DFT results

When a 2D form of SnSSe (both in-plane lattice constants changed by -1.2%) is calculated with PET-MAD-S 1.6+D3(BJ) (machine-learned potential) (remark: without LO-TO splitting), the top zone-centre optical mode is 343 cm^-1.

We ran LDA on fluorite-type cobalt disilicide (remark: without LO-TO splitting) and found that its top zone-centre optical mode is 349 cm^-1.

We ran PBE on Ge5C3 (P-43m) (+1% uniaxial strain along [001]) and found that its energy relative to the unstrained structure is 0.710 meV/atom and its σ$_{uniaxial}$ (tensile > 0) is 1.790 GPa.

When a 2D form of H$_{2}$FeO$_{2}$ is calculated with r2SCAN+rVV10, the largest local magnetic moment (spin contribution) is 3.674 μB.

When Mn$_{2}$NiAuSb$_{2}$ (No. 160) (under biaxial strain of +1% in the (0001) plane) is calculated with vdW-DF-cx, the net magnetic moment μ is 1.5 Bohr magnetons per atom.

When Mo$_{2}$Cr$_{2}$CN$_{3}$ (No. 156) (under biaxial strain of +1.5% in the (10$\bar{1}$0) plane) is calculated with PBE (remark: doubtful), the unit-cell parameter c is 11.00 Å, the ρ$_{calc}$ is 7.702 g cm⁻³, the mean nearest-neighbor separation is 2.091 Å, the shortest bond length from C to its first coordination sphere is 2.053 Å, the largest C–ligand distance in the first coordination shell is 2.192 Å and the strain along the (10$\bar{1}$0) plane normal is -0.827 %.

When MnWF$_{6}$ (No. 148) (+1.6% biaxial strain in (0001), no Poisson relaxation) is calculated with PW91, the density of states within about 0.2 eV of the Fermi energy is 0.820 states/eV per atom, the spin polarization P close to the Fermi level is -100 % and the largest local magnetic moment (spin contribution) is 4.569 μB.

When W$_{2}$Zr$_{2}$S$_{5}$Se$_{3}$ (No. 156) is calculated with GFN1-xTB (tight binding) (remark: doubtful: it relaxed to a cell whose proportions differ from the given one's by over 8%), the bulk elastic modulus is 56 GPa.

When a sheet of HfVSe4 is calculated with MS2, the density of states within about 0.2 eV of the Fermi energy is 0.269 states/eV per atom, the spin polarization P close to the Fermi level is 64.18 % and the largest local magnetic moment (spin contribution) is 1.335 μB.

When PdTeSe (No. 156) is calculated with r2SCAN+rVV10, the density of states within about 0.2 eV of the Fermi energy is 0.429 states/eV per atom and the Fermi velocity averaged over the Fermi surface is 5.913 10⁵ m/s.

We ran PBE+U on K$_{3}$PdCoO$_{4}$ (No. 63) and found that its volume is 18 Å³ per atom.

We ran HSE06@PBE on a sheet of CsF (on the lattice of TlF) and found that its IP is 5.7 eV.

When InAl$_{2}$GaPAs$_{3}$ (No. 6) (under biaxial strain of +0.5% in the (001) plane) is calculated with PBEsol, the electron effective mass m* is 0.09 m_e.

When SiZrO$_{4}$ (No. 65) (under an applied pressure of 3 GPa) is calculated with PET-OMat-S (machine-learned potential), the volume is 10 Å³ per atom. In the lab, SiZrO4 (I41/amd) at ambient pressure shows a volume of 10.95 Å³/atom (diffraction).

We ran r²SCAN on In$_{2}$GaAlN$_{4}$ (No. 39) and found that its ΔE relative to the I$\bar{4}$ configuration is 9.236 meV/atom.

When Pb$_{4}$Se$_{3}$S (No. 221) is calculated with PBE, the bulk elastic modulus is 48 GPa.

When Ta$_{2}$Se$_{5}$ (No. 59) is calculated with PBEsol, the computed smallest valence-to-conduction band gap at the same k-point is 0.850 eV.

When tin monoxide (SnO) (No. 31) (under biaxial strain of -1.2% in the (010) plane) is calculated with LDA, the volume is 17 Å³ per atom. In the lab, unstrained SnO (P4/nmm) shows a volume of 17.46 Å³/atom (diffraction).

We ran PBE on HfTiSi (No. 216) and found that its volume is 20 Å³ per atom.

When Ga$_{5}$ScN$_{6}$ (No. 8) is calculated with GFN1-xTB (tight binding) (remark: without LO-TO splitting), the top zone-centre optical mode is 552 cm^-1.

When Pb$_{2}$ZrHfO$_{6}$ (No. 123) (in the unit cell of Pb$_{2}$ZrTiO$_{6}$) is calculated with mBJ, the computed E$_{gap}$ is 3.4 eV.

We ran PBE on hexagonal close-packed cadmium and found that its density of states within about 0.2 eV of the Fermi energy is 0.261 states/eV per atom, its direction-averaged Drude plasma frequency is 7.743 eV, its ω$_{p}$ (basal plane) is 7.625 eV, its intraband plasma frequency ω$_{p}$ (E ∥ c) is 7.974 eV, its orientationally averaged ρλ figure of merit is 12.47 10⁻¹⁶ Ω m² and its basal-plane ρλ is 12.54 10⁻¹⁶ Ω m².

We ran PBEsol on O3-NaScO$_{2}$ (under biaxial strain of +3% in the (0001) plane) and found that its computed smallest valence-to-conduction band gap at the same k-point is 4.519 eV.

When RhCo11 (Pmm2) (at 20 GPa) is calculated with SCAN, the density of states within about 0.4 eV of the Fermi energy is 0.750 states/eV per atom, the spin polarization P close to the Fermi level is -59.21 % and the largest local magnetic moment (spin contribution) is 1.794 μB.

When Cs2LiGaH4F2 (C2/m) (-1% uniaxial strain along [001]) is calculated with LDA (remark: doubtful), the hole effective mass (harmonic mean over directions) is 0.725 m_e.

When GdZnTl (No. 194) (under biaxial strain of -0.8% in the (0001) plane) is calculated with PBEsol, the net magnetic moment μ is 2.4 Bohr magnetons per atom.

We ran r²SCAN on InGaSe$_{2}$ (No. 123) and found that its bulk elastic modulus is 61 GPa.

When Te$_{4}$Se$_{5}$ (No. 1) (P1 atomic arrangement with 67% mixed pairs) is calculated with PET-OMAD-S (machine-learned potential), the energy per atom referenced to the P1-ordered phase with 89% unlike pairs is 12.22 meV/atom.

When HfZrVN3 (P-3m1) (P-3m1 order with 33% unlike pairs) is calculated with PET-MAD-S 1.6 (machine-learned potential), the shear sound speed (polycrystalline) is 3.849 km s⁻¹ and the Debye characteristic temperature from elastic data is 575.3 K.

When Re2SSeTe2 (No. 156) is calculated with LDA, the density of states within about 0.2 eV of the Fermi energy is 0.928 states/eV per atom.

We ran r²SCAN on Li6SiWS8 (P-42m) and found that its density of states within about 0.4 eV of the Fermi energy is 0.427 states/eV per atom.

We ran r2SCAN+D3(BJ) on AuCuSn2 (P-31m) (+2.4% uniaxial strain along [1-100]) and found that its density of states within about 0.4 eV of the Fermi energy is 0.318 states/eV per atom, its energy relative to the unstrained structure is 2.028 meV/atom and its σ$_{uniaxial}$ (tensile > 0) is 1.165 GPa.